Computed values

Crystal & Space group & System & Theory & Computed E$_{g}$^dir [eV] & experimental value \\
\hline
GeI2 & R-3m & sheet, 3 layers & r2SCAN+rVV10 & 2.362 & bulk GeI2 (P-3m1): band gap 2.59 eV (optical measurement) \\
Ag$_{2}$HgSiSe$_{3}$Te (010) & Cm & 16.7 Å thick film & vdW-DF2 & 0.690 & - \\
GaAlBAs3 & Imm2 & (100) surface, 3.8 Å film & hybrid DFT (HSE06) & 2.065 & - \\
Sn$_{2}$GeSe$_{6}$ & C2/m & nanosheet, number of layers: 1 & r2SCAN+D3(BJ) & 0.674 & - \\